DFT results

Within r²SCAN, V₁₂NiGa₃ (No. 47) (remark: the magnetic order is undecided) is found to have a net magnetic moment of 0.00 μB per atom.
Within r²SCAN, cubic pyrochlore Pb₂Ta₂O₇ is found to have a density of 9.58 g/cm³, an energy above competing phases of 71 meV/atom and a cohesive energy of 6.22 eV/atom.
CsCuO (I4/mmm) was studied in HSE, where its computed least direct gap equals 2.47 eV and its computed band gap with spin-orbit coupling equals 2.46 eV.
Sm₃SbO₃ (No. 12) was studied in r2SCAN+rVV10, where its mean electron effective mass equals 1.85 electron masses.
Experimentally, KTaO3 (Pm-3m) has a volume of 12.69 Å³/atom (298 K, diffraction). cubic KTaO₃ was studied in r²SCAN, where its volume equals 12.7 Å³ per atom.
beta-TeO₃ was studied in r²SCAN, where its net magnetic moment equals 0.00 μB per atom.
CuZn₂GaSe₄ (100) (No. 82) was studied in r²SCAN, where its surface energy equals 0.89 J/m².
Within r2SCAN+rVV10, Hg3CdSe4 (Pmn21) is found to have an elongation of the equilibrium shape of 1.41, a flatness of the equilibrium shape of 1.118, a share of the equilibrium shape on its main form of face of 38 %, a mean surface energy of the equilibrium shape of 0.32 J/m², a formation energy of a 5 nm particle of -0.271 eV per atom and a sphericity of the equilibrium shape of 0.92.
SrAlGeH (No. 156) was studied in r2SCAN+rVV10, where its bulk modulus equals 55 GPa.
Interstitial Cu in BaB4S7 (Pmn21) was studied in r2SCAN+rVV10, where its binding energy of one added Cu atom equals -2.97 eV, its volume that one added Cu atom takes up equals 21.2 Å³ and its change of the cell's net moment with one Cu atom added equals 1 μB.
Within r²SCAN, Pd2AgH2 (I4/mmm) is found to have a net magnetic moment of 0.00 μB per atom.
Within HSE, LiTmSiO₄ (No. 62) (remark: 4f levels left out) is found to have a computed least direct gap of 6.73 eV.
Within r²SCAN, Hf₂ZrIrN (No. 63) is found to have a density of 13.16 g/cm³, an energy above competing phases of 8 meV/atom, a cohesive energy of 7.36 eV/atom and a states at Fermi level of 0.42 per eV per atom.
Mg₈Hg₃SnS₁₂ (13̄4) (No. 1) was studied in r²SCAN, where its surface energy equals 0.46 J/m².
Within r²SCAN, La₂Ni₄GaSi₃ (No. 115) is found to have a net magnetic moment of 0.00 μB per atom.
Within an optimally tuned hybrid (PBE-based, with a spin-orbit correction), HfSnO₄ (No. 65) is found to have a computed excess of the least direct gap over the band gap, by the optimally tuned hybrid of 0.00 eV.
CoAu₂O₅ (No. 5) was studied in r²SCAN, where its lead of parallel spins over the best other order equals 14 meV per magnetic atom.
Mo₁₂CrSi₂₃ (No. 1) was studied in HSE, where its computed band gap equals 0.00 eV.
Within r2SCAN+D4, TaTeS (P21/m) is found to have an exfoliation energy of 18.9 meV/Å² and an exfoliation energy without the dispersion term of 5.54 meV/Å².
Au₃F₈ (No. 14) was studied in r2SCAN+D4, where its shear modulus equals 12 GPa and its Young's modulus equals 31 GPa.
Within r²SCAN, CdZn4O5 (Cc) is found to have a volume of 12.6 Å³ per atom.
Hf₂₄AlGe₁₅ (No. 44) was studied in r²SCAN, where its shear modulus equals 90 GPa and its Young's modulus equals 222 GPa.
Within r2SCAN+rVV10, CsSmZnTe₃ (011) (No. 63) is found to have a surface energy of 0.40 J/m².
Within r²SCAN, the (130) surface of Bi2MoO6 (Cmce) is found to have a surface energy of 0.49 J/m².